Calculated properties

1. PbSb2O6-type CaO$_6$Sb$_2$, biaxially strained by -1.5% in the (0001) plane: DFT-PBEsol computed bandgap 3.11 eV [measured: unstrained CaO6Sb2 (layered structure, P-31m): band gap 3.6 eV]
2. B$_2$PSb in No. 26: DFT-HSE06 computed bandgap 0.89 eV
3. GaOsTl in No. 107: AM05 computed bandgap 0.00 eV
4. NbRb$_3$SeTe$_3$ in No. 160, +2.4% biaxial strain parallel to (0001), zero out-of-plane strain: evGW0@r²SCAN computed bandgap 3.02 eV
5. AsClTe in No. 156: DFT (LDA) computed bandgap 0.98 eV
6. open-framework Si (Si24), uniaxially strained by -1.6% along [010]: DD-r²SCANH computed bandgap 0.99 eV [measured: unstrained Si (open-framework Si24, Cmcm): band gap 1.3 eV (quasidirect)]
7. chalcopyrite ZnSnAs2 in I-42d, -2.4% uniaxial strain along [001], other dimensions held: vdW-DF2 computed bandgap 0.00 eV [measured: unstrained ZnSnAs2 (chalcopyrite, I-42d): band gap 0.73 eV (at Γ)]
8. Zr3Zn in Pmmm: HISS computed bandgap 0.00 eV
9. I$_8$Li$_2$ScY in No. 12: evGW@r²SCAN computed bandgap 4.91 eV
10. Hf$_3$N$_2$S$_2$Sc in No. 156: DFT-HSE06 computed bandgap 0.00 eV
11. Al$_2$AsGaP$_2$ in No. 156, +2.25% biaxial strain parallel to (0001), zero out-of-plane strain: DFT-HSE06 computed bandgap 2.15 eV
12. Ba$_2$BiNbO$_6$ in No. 148: DFT (LDA) computed bandgap 1.84 eV [measured: Ba2BiNbO6 (double perovskite, R-3): band gap 2.8 eV (film, 300 K, UV-vis-NIR absorption)]
13. KRbSSe in No. 156: DFT-r2SCAN computed bandgap 1.35 eV
14. AlPtTa in No. 74: HSEsol computed bandgap 0.00 eV
15. COZr$_2$ in No. 123: TM computed bandgap 0.00 eV
16. PbZr$_3$ in No. 194, at the lattice parameters of Zr$_3$Ga: DFT-HSE06 computed bandgap 0.00 eV [measured: unstrained PbZr3 (A15, Pm-3n): band gap 0 eV (a metal, no gap)]